DFT results

Ga5PAs2Sb2 [I-4m2], (100) surface, 8.2 Å film by DFT-r2SCAN → γ_surf 0.62 J/m2
tetragonal PdRuTi4 [P4/mmm, No. 123] by WC → D(E) averaged from about 0.2 eV below to about 0.2 eV above EF 0.720 states/eV per atom
Ni2Sb2Y, (100)-oriented film, thickness: approx. 9 Å, indexing: ordered cell, substitution: Fe for outermost Ni by DFT-HSE06 (remark: doubtful) → electron work function 4.26 eV
L12 Pt3Sn [Pm-3m] by DFT-r2SCAN → D(E) averaged from about 0.4 eV below to about 0.4 eV above EF 0.315 states/eV per atom
CaAu6Zn6 [P6/mmm], neutral Zn-on-Au antisite (14-fold site), 39-atom cell, from the pure elements by DFT-r2SCAN → formation energy 0.48 eV
tetragonal Ir4Mg3Zr [P4/mmm, No. 123], V_Zr^{0}, 32-atom supercell by DFT-PBEsol → D(E) averaged from about 0.4 eV below to about 0.4 eV above EF 0.600 states/eV per atom
rhombohedral Rh3Sn4 [R-3m, No. 166] by DFT-PBEsol → C33 191.4 GPa, C44 78.56 GPa, isotropic Poisson ratio (VRH) 0.352, polycrystalline longitudinal sound velocity 4.487 km/s, isotropic aggregate VS 2.143 km/s, θD from elastic constants 265.3 K
SnSe2 (tin diselenide), ultrathin sheet by DFT-HSE06 → IP 6.58 eV
tetragonal Fe4GaHf5 [P4/mmm, No. 123] by DFT-PBEsol → heat of formation -0.35 eV/atom
rhombohedral Al3GaN4 [R3m, No. 160] by DFT-HSE06 → computed largest spacing between adjacent energy levels near the Fermi level 4.123 eV, computed occupied-unoccupied gap 4.123 eV [expt.: Al3GaN4 (alloy, P63mc): band gap 5.2 eV (film, doped, 295 K, photoluminescence)]
tetragonal SrCrO4 (strontium chromate) [I4_1/a, No. 88] by DFT-HSE06 → heat of formation -2.19 eV/atom [expt.: SrCrO4 (monoclinic, P21/c): formation enthalpy -1435 kJ/mol, or -2.479 eV/atom]
tetragonal Au2Cd2InSn [P-4m2, No. 115] by DFT-r2SCAN → V/N 23.3 A^3/atom